Formula	Symmetry	Method	Remark	Bulk modulus [GPa]	expt.
AuPb2Zr	P4/nmm	PET-MAD-S 1.6 (machine-learned potential)	-	62	-
B2 CuY	-	PBEsol	-	77	bulk modulus = 70.1 GPa (single crystal, from measured single-crystal elastic constants)
HgSeTe2Zn2	P3m1	Stillinger-Weber (force field)	-	53	-
ordered Cd0.5Mg0.5F2	Cmmm	PBEsol	-	94	-
Ge6Si5Sn	P3m1	PET-MAD-S 1.6 (machine-learned potential)	-	73	-
Al2O3	R-3	PBEsol	-	198	Al2O3 (phase not stated): bulk modulus = 254 GPa (298 K, adiabatic)
CGeSi14	P-42m	MACE-MPA-0 (machine-learned potential)	-	75	-
Ge2HfO8Sn	Cmmm	SevenNet-0 (machine-learned potential)	-	199	-
AuMn2Pd	Fm-3m	LDA	not the ground state	164	-
AlNb3	Fm-3m	PET-MAD-S 1.6 (machine-learned potential)	-	141	AlNb3 (Pm-3n): bulk modulus = 177 GPa (powder)
AlLi2Ru	F-43m	PET-MAD-S 1.6 (machine-learned potential)	-	87	-
Ag3Cu2NiSn2	Pmm2	MACE-MPA-0 (machine-learned potential)	-	85	-
ordered CdSe0.75Te0.25	Pmm2	Stillinger-Weber (force field)	-	50	-
fct CoPt	-	SevenNet-0 (machine-learned potential)	-	213	-
Al3PtRu4Ti2	R3m	PET-OMat-S (machine-learned potential)	-	204	-
B4VZr3	Pm	PET-OMat-S (machine-learned potential)	-	179	-
Cu2PbS4Zn	Pmn2_1	PET-OMat-S (machine-learned potential)	-	63	-
GaBAs2	P-4m2	r2SCAN	-	100	-
Ge10SiSn	Pm	PET-OMAD-S (machine-learned potential)	-	62	-
GaO3Y	R32	r2SCAN	-	180	-
AgAl3Cu3Pt5	P2/m	EAM (force field)	doubtful: it relaxed to a cell whose proportions differ from the given one's by over 8%	185	-
As4Mg4RbSc	P2/m	PBEsol	-	51	-
Pd	-	PBEsol	-	219	bulk modulus = 180.8 GPa (300 K)
Al	-	PBE	-	86	bulk modulus = 70 GPa